DFT results

When BeB2C2 (Pmc21) is calculated with a learned potential, at 300 K with vibrations, on a structure that the potential relaxed and DFT didn't, the mean atomic volume at T = 300 K from a machine-learned force field with lattice vibrations is 7.98 Å3/atom.
When VO (vanadium(II) oxide) (Pmmn) is calculated with a learned potential, at 300 K with vibrations, on a structure that the potential relaxed and DFT didn't, the mean atomic volume at T = 300 K from a machine-learned force field with lattice vibrations is 10.03 Å3/atom. In the lab, VO (Fm-3m) shows a volume of 8.57 Å³/atom (diffraction).
We ran a learned potential, at 300 K with vibrations, on a structure that the potential relaxed and DFT didn't on Tb2Rh2In intermetallic (Immm) and found that its mean atomic volume at T = 300 K from a machine-learned force field with lattice vibrations is 21.15 Å3/atom.
When Zr5CuPb3 intermetallic (P6_3/mcm) is calculated with a learned potential, at 300 K with vibrations, on a structure that the potential relaxed and DFT didn't, the mean atomic volume at T = 300 K from a machine-learned force field with lattice vibrations is 21.46 Å3/atom.
We ran a learned potential, at 300 K with vibrations, on a structure that the potential relaxed and DFT didn't on NiF3 (R-3) and found that its mean atomic volume at T = 300 K from a machine-learned force field with lattice vibrations is 10.72 Å3/atom.
We ran a learned potential, at 300 K with vibrations, on a structure that the potential relaxed and DFT didn't on YCuAl intermetallic (P-62m) and found that its mean atomic volume at T = 300 K from a machine-learned force field with lattice vibrations is 19.17 Å3/atom.
We ran a learned potential, at 300 K with vibrations, on a structure that the potential relaxed and DFT didn't on Li3In intermetallic (Fm-3m) and found that its mean atomic volume at T = 300 K from a machine-learned force field with lattice vibrations is 18.64 Å3/atom.
We ran a learned potential, at 300 K with vibrations, on a structure that the potential relaxed and DFT didn't on La4Rh3 intermetallic (I-43d) and found that its mean atomic volume at T = 300 K from a machine-learned force field with lattice vibrations is 25.67 Å3/atom. Experimentally, La4Rh3 (I-43d) has a volume of 25.70 Å³/atom (diffraction).